Q: What does r²SCAN+U give for NaNi(SO₄)F·2H₂O (P2₁/m, no. 11)?
A: The VB1–VB2 splitting in the spin channel of the VBM is 0.03 eV.

Task: estimate the r²SCAN+rVV10 result for BaMn₄Se₈ (R3̄m, no. 166).
Answer: resistivity–mean free path product along the worst axis 63.5 ×10⁻¹⁶ Ω m² and current spin polarization 100 %

Q: What does r2SCAN give for Sr₆Zn₅Ga (Cmmm, no. 65)?
A: The unscreened Drude plasma frequency ħω_p is 3.72 eV, the smallest principal value of unscreened ħω_p is 3.66 eV, the lowest bulk plasmon energy is 9.56 eV, the localized surface plasmon resonance quality factor −ε_1/ε_2 at 633 nm is 0.66, the solar absorptance of an opaque sample is 32 % and the visible light transmittance of a 10 nm film is 38 %.

Q: What does r2SCAN give for Na₃Eu(CO₃)₃ (Ama2, no. 40)?
A: The bulk modulus K is 61 GPa.

Q: What does r2SCAN give for LaRh₅SbP₂ (P4/mmm, no. 123)?
A: The n(La 5d) per atom summed over filled states is 1.9, the E_F-referenced center of mass of the occupied La 5d partial DOS is -3.02 eV, the n(La 4f) per atom summed over filled states is 0.3, the E_F-referenced center of mass of the occupied La 4f partial DOS is -2.13 eV, the n(Rh 4d) per atom summed over filled states is 8.3 and the E_F-referenced center of mass of the occupied Rh 4d partial DOS is -2.99 eV.

Q: What does r2SCAN give for Ti₃GaC (Pmmm, no. 47)?
A: The volume is 14.4 Å³ per atom.

Task: estimate the r²SCAN+rVV10 result for PdTe₅ (P2/m, no. 10).
Answer: average Bader charge of Pd -0.15 e and average Bader charge of Te 0.03 e

Q: What does r2SCAN give for fluorite-type copper dialuminide?
A: The G is 62.2 GPa, the E-modulus is 156 GPa, the Poisson's ratio is 0.26, the density is 4.14 g cm⁻³, the B is 108 GPa and the universal anisotropy is 0.10.
As measured, CuAl2 (I4/mcm) has a shear modulus of 41.4 GPa (4.2 K, ultrasonic pulse-echo) and a Poisson's ratio of 0.34 (4.2 K, ultrasonic pulse-echo). As measured, CuAl2 (body-centred tetragonal, I4/mcm) has a Young's modulus of 105 GPa. As measured, CuAl2 (I4/mcm) has a bulk modulus of 117 GPa (powder, equation of state fit). As measured, CuAl2 (θ, I4/mcm) has a density of 4.27 g/cm³.

Task: estimate the r²SCAN+rVV10 result for NaCl-type plutonium arsenide.
Answer: volume-specific absorption cross-section σ_abs/V of a small sphere in H₂O (400–700 nm) 14 μm²/μm³ and volume-specific absorption cross-section σ_abs/V of a small sphere in H₂O (700–1350 nm) 7.3 μm²/μm³

Q: What does r2SCAN give for Sc5Ni4Au (P4/mmm)?
A: The reflectance at 450 nm is 35 %, the reflectance at 550 nm is 32 %, the reflectance at 633 nm is 39 % and the reflectance at 650 nm is 42 %.

Task: estimate the HSE06 result for LaCeSe₂S (Cmcm, no. 63).
Answer: calculated lowest direct bandgap 1.65 eV

Q: What does r2SCAN give for MgVSn₄ (I4/mcm, no. 140)?
A: The absolute local spin moment on V including SOC is 2.34 Bohr magnetons and the net spin magnetic moment including spin–orbit interaction is 2.69 μB per formula unit.

Task: estimate the GW (G0W0@r²SCAN) result for Ca2AlTaO6 (P21/c).
Answer: calculated energy band gap 6.67 eV

Task: estimate the r2SCAN result for Hf4O (Fdd2).
Answer: Hf-5d N(E_F) per eV per Hf atom 0.46 and O-2p N(E_F) per eV per O atom 0.024

Q: What does r2SCAN give for EuZn (Pm3̄m, no. 221)?
A: The calculated energy band gap is 0.00 eV.

Q: What does r²SCAN+U shifted to the HSE06 gap give for FeAsO₂Cl (P2₁/m, no. 11)?
A: The n(0) is 2.04, the electronic dielectric constant is 4.18, the refractive index at 589 nm is 2.10, the long-wavelength birefringence is 0.122, the birefringence Δn at 589 nm is 0.133 and the ν_d is 28.

Task: estimate the r²SCAN shifted to the HSE06 gap result for GdY3S6 (P21/m).
Answer: calculated absorption onset relative to the band gap 0.73 eV, direct absorption onset at α = 10 μm⁻¹ 3.53 eV, direct-transition absorption coefficient α(589 nm) 0.018 per μm and ideal solar conversion efficiency of a 0.5 micron thick PV cell without phonon-assisted absorption 8.7 %

Q: What does r²SCAN+rVV10 give for BaCrSe₂ (P4/nmm, no. 129)?
A: The magnitude of C_Q(Cr) is 11.6 MHz and the highest ν_NQR(Cr) is 5.82 MHz.

Task: estimate the r2SCAN result for Ru₂SnP (Pmmn, no. 59).
Answer: bulk modulus K 181 GPa

Q: What does r²SCAN+U give for bonaccordite (Ni₂FeO₂(BO₃))?
A: The m_e* is 2.30 m0.

Q: What does r2SCAN give for CaLaZn₂ (Fm3̄m, no. 225)?
A: The unscreened Drude plasma frequency ħω_p is 4.57 eV, the lowest bulk plasmon energy is 11.64 eV, the localized surface plasmon resonance quality factor −ε_1/ε_2 at 633 nm is 0.19, the solar absorptance of an opaque sample is 38 %, the visible light transmittance of a 10 nm film is 24 % and the mean imaginary part of the interband dielectric function from 800 to 2500 nm is 26.

Q: What does r²SCAN+U give for Ba₄ScPu₃O₁₂ (C2/m, no. 12)?
A: The mean Bader basin volume V_Bader of Ba is 23.8 Å3, the mean Bader basin volume V_Bader of Sc is 8.7 Å3, the mean Bader basin volume V_Bader of Pu is 15.0 Å3 and the mean Bader basin volume V_Bader of O is 14.6 Å3.

Task: estimate the r2SCAN result for TiCuGe (P-62m).
Answer: resistivity–mean free path product along the worst axis 554 ×10⁻¹⁶ Ω m²

Task: estimate the r2SCAN result for Ta2PdPt9 (P4/mmm).
Answer: volume 15.5 Å³ per atom

Q: What does r²SCAN+rVV10 give for C₁₄H₁₀O₂N₂Br₂ (P1̄, no. 2)?
A: The E(VB) − E(VB−1) is 0.53 eV.

Q: What does r²SCAN+U give for MgMn₄O₈ (R3̄m, no. 166)?
A: The G is 68.8 GPa, the E-modulus is 170 GPa, the Poisson's ratio is 0.23, the density is 4.24 g cm⁻³, the B is 96.9 GPa and the universal anisotropy is 1.0.

Q: What does r2SCAN give for Ca₂AlO₃F (P4/nmm, no. 129)?
A: The E(VB) − E(VB−1) is 0.00 eV.

Task: estimate the r2SCAN result for Mg₁₁Pd₄In₉ (Cmmm, no. 65).
Answer: average Bader charge of Mg 1.53 e, average Bader charge of Pd -1.83 e and average Bader charge of In -1.06 e

Task: estimate the r2SCAN result for CuCrHfS4 (P2).
Answer: cohesive energy including spin-orbit coupling 4.76 eV atom⁻¹

Task: estimate the r2SCAN result for NbMoMn4 (F-43m).
Answer: bare plasma frequency ω_pl 1.69 eV, root mean square (RMS) electron velocity on the Fermi surface 1.12 ×10⁵ m/s and resistivity–mean free path product (ρλ) 21.1 ×10⁻¹⁶ Ω m²

Task: estimate the HSE06 result for C₂₄H₂₀Cl₂N₄ (P1̄, no. 2).
Answer: calculated energy band gap 3.21 eV

Q: What does r²SCAN+rVV10 give for C₂₁H₁₈O (P1̄, no. 2)?
A: The shortest C–H distance is 1.08 Å, the shortest C–O distance is 1.22 Å and the nearest-neighbour C–C distance is 1.39 Å.